Calculations on Sn3Se2Te (P21/m) (on the lattice of Pb3Se2Te) with HSE12s yield a theoretical E_g of 0.49 eV.
With HLE17, we obtain for hexagonal VCoSi (P-62m) a theoretical E_g of 0.00 eV.
Calculations on MgLi2SnSe3Te (Cm) with WC yield a theoretical E_g of 1.08 eV.
Calculations on orthorhombic stannous telluride (SnTe) (Pnma) with r2SCAN+rVV10 yield a theoretical E_g of 0.32 eV. In experiments on SnTe (rock salt), the band gap is 0.18 eV (300 K, direct).
With hybrid DFT (HSE06), we obtain for orthorhombic CdZn3S4 (Amm2) a theoretical E_g of 2.99 eV. In the lab, Cd0.25Zn0.75S (alloy, P63mc) shows a band gap of 3.2 eV (film, optical absorption).
Calculations on monoclinic Cs2Cd2SnTe4 (C2/m) (-3% uniaxial strain along [100]) with TASK yield a theoretical E_g of 1.63 eV.
Calculations on trigonal W3MoS3Se5 (P3m1) (at 3 GPa) with r2SCAN+D3(BJ) yield a theoretical E_g of 0.56 eV.
Calculations on orthorhombic tridymite (silicon(IV) oxide) (C222_1) (-3% uniaxial strain along [001], other dimensions held) with hybrid DFT (HSE06) yield a theoretical E_g of 7.47 eV. In experiments on unstrained SiO2 (phase not stated), the band gap is 9.0 eV (300 K).
Calculations on SrZrSi2O7 (C2) (+2% biaxial strain in the (001) plane) with HSEsol yield a theoretical E_g of 6.19 eV.
With hybrid DFT (HSE06), we obtain for orthorhombic InAlPAs (Pmm2) (+1% biaxial strain in the (001) plane) a theoretical E_g of 1.85 eV.
With rVV10, we obtain for monoclinic tetrachloroplumbane (PbCl4) (C2/c) (at 1.5 GPa) a theoretical E_g of 1.08 eV.
With HSEsol, we obtain for In3GaSb4 (P-4m2) a theoretical E_g of 0.38 eV.
Calculations on AuInSb (P3m1) with DFT (r2SCAN) yield a theoretical E_g of 0.00 eV.
Calculations on trigonal InAl2P2Bi (P3m1) (on the lattice of InAl2P2Sb) with hybrid DFT (HSE06) yield a theoretical E_g of 0.00 eV.
Calculations on rhombohedral HgZn4Te5 (R3m) (-1.5% uniaxial strain along [1-100]) with PBEsol+D3(BJ) yield a theoretical E_g of 0.26 eV.
With DFT (r2SCAN), we obtain for hexagonal Mg3AlB8 (P6/mmm) a theoretical E_g of 0.00 eV.
With PBEsol+D3, we obtain for rhombohedral Zn5S4Se (R3m) a theoretical E_g of 1.81 eV.
With HISS, we obtain for cubic Fe3Ge (Fm-3m) a theoretical E_g of 0.00 eV.
Calculations on monoclinic barium metaantimonate (BaSb2O6) (C2/m) with r2SCAN+D3(BJ) yield a theoretical E_g of 2.63 eV.
Calculations on rhombohedral LaLu3O6 (R3) with vdW-DF-C09 yield a theoretical E_g of 3.92 eV.
Calculations on rock-salt baria (Fm-3m) with DD-r2SCANH yield a theoretical E_g of 4.18 eV. Measurements on it find a band gap of 4.0 eV (rocksalt).
With HISS, we obtain for SrTiP2O8 (C2/m) a theoretical E_g of 5.17 eV. Experimentally, SrTiP2O8 (phase not stated) has an optical gap of 3.6 eV (UV absorption edge, UV-Vis absorption).
Calculations on hexagonal YAg2Al3 (P6/mmm) with hybrid DFT (HSE06) yield a theoretical E_g of 0.00 eV.
With optB88-vdW, we obtain for monoclinic PtTlF6 (C2/m) a theoretical E_g of 0.00 eV.
Calculations on tetragonal ZnNi2Ga (P4/mmm) with LAK yield a theoretical E_g of 0.00 eV.
Calculations on orthorhombic Ba2Zn4Bi3P (C222) (+3% biaxial strain in the (001) plane, other dimensions held) with hybrid DFT (HSE06) yield a theoretical E_g of 0.00 eV.
Calculations on monoclinic Cs2MgPbSe2S2 (C2) with DD-RSH-CAM yield a theoretical E_g of 3.05 eV.
Calculations on monoclinic Cu3Al5 (P2/m) with hybrid DFT (HSE06) yield a theoretical E_g of 0.00 eV.
With DFT-LDA, we obtain for tetragonal SnSi3 (P-4m2) (-3% uniaxial strain along [100]) a theoretical E_g of 0.00 eV.
Calculations on tetragonal Ca3AlO4F (I4/mcm) with DFT (r2SCAN) yield a theoretical E_g of 5.57 eV.
With hybrid DFT (HSE06), we obtain for orthorhombic CdPbGeO4 (Pmc2_1) (-0.8% biaxial strain in the (100) plane) (remark: doubtful) a theoretical E_g of 0.35 eV.
With DFT (r2SCAN), we obtain for monoclinic CsRbGe2F6 (Pm) a theoretical E_g of 4.12 eV.